1. triclinic GaB (P1, No. 1): DFT-r2SCAN cell volume per atom 14 Å³/atom
2. rhombohedral K6Sr2Ti3Ru4TeO24 (R-3m, No. 166): DFT-r2SCAN cell volume per atom 12 Å³/atom
3. hexagonal W2AuP3 (P-6m2, No. 187): r2SCAN+rVV10 cell volume per atom 16 Å³/atom
4. orthorhombic Cu2Hg2SiSe5 (C222_1, No. 20): r2SCAN+rVV10 cell volume per atom 23 Å³/atom
5. orthorhombic CsMgCrF6 (Imma, No. 74): r2SCAN+U cell volume per atom 15 Å³/atom
6. Zn5B12Sb11 (P1), no spin: r2SCAN+rVV10 cell volume per atom 18 Å³/atom
7. monoclinic Tc3Mn4Os (Pm, No. 6): DFT-r2SCAN cell volume per atom 14 Å³/atom
8. tetragonal TlAcS2 (P4/mmm, No. 123): r2SCAN+rVV10 cell volume per atom 26 Å³/atom
9. NiCr2S4 (C2/m): DFT-r2SCAN cell volume per atom 16 Å³/atom
10. triclinic K2NaMg4Ga4NH2O2F24 (P1, No. 1): DFT-r2SCAN cell volume per atom 14 Å³/atom
11. monoclinic MnAuSi2 (C2/m, No. 12): DFT-r2SCAN cell volume per atom 14 Å³/atom
12. orthorhombic ordered RhAs0.8P0.2 (Pnma, No. 62): r2SCAN+rVV10 cell volume per atom 15 Å³/atom
13. tetragonal NbFe2Rh3 (P4/nmm, No. 129): DFT-r2SCAN cell volume per atom 14 Å³/atom
14. rhombohedral NiAs2S4 (R-3m, No. 166): r2SCAN+rVV10 cell volume per atom 18 Å³/atom
15. Ti4O3N2 (Pmmm): DFT-r2SCAN cell volume per atom 10 Å³/atom
16. fluorite-type SnO2: r2SCAN+rVV10 cell volume per atom 11 Å³/atom [experiment: SnO2 (P42/mnm): volume 11.92 Å³/atom (diffraction)]
17. tetragonal ZrGe3 (I4/mmm, No. 139): DFT-r2SCAN cell volume per atom 19 Å³/atom
18. orthorhombic CuCoInO4 (Imma, No. 74): r2SCAN+U cell volume per atom 11 Å³/atom
19. monoclinic Mn2Pt2AlSi (P2_1/m, No. 11): DFT-r2SCAN cell volume per atom 15 Å³/atom
20. trigonal IrV2O6 (P321, No. 150): DFT-r2SCAN cell volume per atom 10 Å³/atom
21. 2H-WSeS: r2SCAN+rVV10 cell volume per atom 19 Å³/atom
22. monoclinic Y2RuO5 (C2/m, No. 12): r2SCAN+rVV10 cell volume per atom 13 Å³/atom
23. orthorhombic Sr5CoP4 (Cmc2_1, No. 36): DFT-r2SCAN cell volume per atom 29 Å³/atom
24. orthorhombic Al2O(P2O7) (Imm2, No. 44): DFT-r2SCAN cell volume per atom 19 Å³/atom [experiment: Al2O(P2O7) (P3121): volume 12.89 Å³/atom (diffraction)]